Calculated properties

At the PBEsol level, TiSi4C5 (P3m1) shows a heat of formation of -0.19 eV atom⁻¹.
At the HSEsol level, NbMn2TiO8 (Cmmm) (remark: not the ground state; doubtful: differences from other cells or methods may come from unequal k-meshes, smearings or other settings) shows a largest atomic spin magnetic moment of 2.997 Bohr magnetons.
According to PBEsol, HfCrAgS4 (P2/m) (+1.6% uniaxial strain along [100], other dimensions held) has a magnetic moment per atom of 0.43 μB per atom.
At the PBEsol level, Sn2CuPt (P-3m1) (-1.6% biaxial strain in the (0001) plane) shows a strain component in the direction normal to (0001) of 1.607 %.
At the GFN1-xTB (tight binding) level, Ga4P2AsSb (Cm) (+0.75% shear strain between [100] and [010]) shows an energy difference ΔE with respect to the unstrained lattice of 0.103 meV atom⁻¹ and a τ_shear of 0.182 GPa.
According to revPBE, infinite-layer FeCaO2 (P4/mmm) has a magnetic moment per atom of 0.73 μB per atom.
At the r²SCAN level, Nb2TiN3 (P4/mmm) shows a density of states N(E) averaged over approximately EF ± 0.4 eV of 0.465 states/eV per atom.
At the SevenNet-l3i5 (machine-learned potential) level, In2GeSiO7 (Cm) shows a Hill shear modulus of 50.49 GPa and a Young's modulus (Voigt–Reuss–Hill average) of 134.4 GPa.
When unstrained NbAs2 (C2/m) is measured, the band gap is 0 eV (a metal, no gap). According to PBE, NbAs2 (C2/m) (+1% uniaxial strain along [100]) has a calculated band gap Eg of 0.00 eV.
Experimentally, MgO (rocksalt, Fm-3m) has a highest zone-centre phonon of 401 cm⁻¹ (powder, IR absorption). At the r²SCAN level, h-BN-type MgO (remark: without LO-TO splitting) shows a maximum zone-center phonon frequency (no LO-TO splitting) of 554 cm^-1.
According to PBE, FeZrBa2O6 (Fm-3m) has a calculated band gap Eg of 0.00 eV.
According to MS2, TiMo2Si2C5 (R3m) has a calculated band gap Eg of 0.00 eV.
At the r²SCAN level, KCsBr2 (P-3m1) (+0.75% biaxial strain in the (0001) plane) shows an energy difference ΔE with respect to the unstrained lattice of 0.236 meV atom⁻¹ and an average in-plane stress (tensile positive) of 0.160 GPa.
According to GFN1-xTB (tight binding), B2NP (R3m) (+2.4% uniaxial strain along [0001], other dimensions held) has a lowest zone-center optical phonon frequency (negative if imaginary) of 285.6 cm^-1.
In experiments on unstrained MnTe (Fm-3m), the volume is 26.73 Å³/atom (diffraction). At the SevenNet-0 (machine-learned potential) level, MnTe (P63/mmc) (+3.6% biaxial strain in the (0001) plane) shows an average volume per atom of 24.8 Å³/atom.
According to PBE, GeSiN2O (Cc) (+3% biaxial strain in the (001) plane) has a calculated band gap Eg of 3.12 eV.